Calculated properties

| Compound | Space group | Case | experiment | Theory | Computed minimum direct band gap [eV] |
|---|---|---|---|---|---|
| Sn4S5Se3 | Pm | sheet, 2 layers | bulk SnS1.25Se0.75 (alloy, P-3m1): optical gap 1.71 eV (300 K, piezoreflectance) | HSE06@PBE | 1.666 |